* Ga4BAs5 (space group R3m): HISS calculated smallest direct gap 0.936 eV
* calcium manganese rhodium phosphide (CaMnRhP2) (space group I-4m2), +1% uniaxial strain along [100]: mBEEF volume 15.7 Å³ per atom
* fcc Au, +3% uniaxial strain along [110]: DFT (r2SCAN) volume 17.6 Å³ per atom [lab value: unstrained Au (Fm-3m): volume 16.88 Å³/atom (293 K, diffraction)]
* Al5N4As (space group Imm2): hybrid DFT (HSE06) density of states within about 0.2 eV of the Fermi level 0.081 states/eV per atom
* Sr2K2NiO2Te2 (space group I4/mmm): DFT-PBEsol (remark: not the ground state) volume 22.5 Å³ per atom
* zinc cobalt nitride (Zn3CoN) (space group P4/mmm): DFT-PBEsol energy of formation 0.23 eV per atom
* Mg2Zn2SeTe3 (space group Cm): AM05 calculated band gap 1.40 eV
* BaLa2Ag (space group P4mm): PET-MAD-S 1.6 (machine-learned potential) energy of formation -0.10 eV per atom
* cesium lithium sulfide (CsLiS) (space group R-3m): DFT-PBEsol elastic constant C33 4.46 GPa, elastic constant C44 1.80 GPa, Poisson's ratio (Hill average) 0.221, longitudinal speed of sound in a polycrystal 1.872 km/s, transverse speed of sound in a polycrystal 1.120 km/s, elastic Debye temperature 118.4 K
* sodium calcium tin chloride (Na2CaSnCl6) (space group R3): DFT-PBEsol elastic Debye temperature 206.9 K
* L12 ZrPt3 (space group Pm-3m): DFT-PBEsol Poisson's ratio (Hill average) 0.297, longitudinal speed of sound in a polycrystal 4.822 km/s, transverse speed of sound in a polycrystal 2.592 km/s, elastic Debye temperature 342.2 K
* SrGa2Po4 (space group I422): DFT-PBEsol calculated band gap 0.00 eV
* Ti-Nb-Pt compound TiNbPt6 (space group P4/mmm), on the lattice of TiNbRu6: DFT (r2SCAN) mean distance to the nearest neighbour 2.710 Å, mean distance from the Pt site to its 12 nearest neighbours 2.722 Å
* AlIn3S2Se4 (space group P1): hybrid DFT (HSE06) (remark: doubtful: it includes the strain energy of another functional's geometry) energy of mixing from Al2SSe2 and In2SSe2 in the Cc structure 1.581 meV/atom
* yttrium chromium nitride (Y2CrN) (space group R-3m), +1.5% biaxial strain in the (0001) plane: SevenNet-l3i5 (machine-learned potential) volume 20.6 Å³ per atom
* rubidium sodium zinc oxide (RbNaZnO2) (space group C2/c): hybrid DFT (HSE06) (remark: without LO-TO splitting) top optical phonon 528 cm⁻¹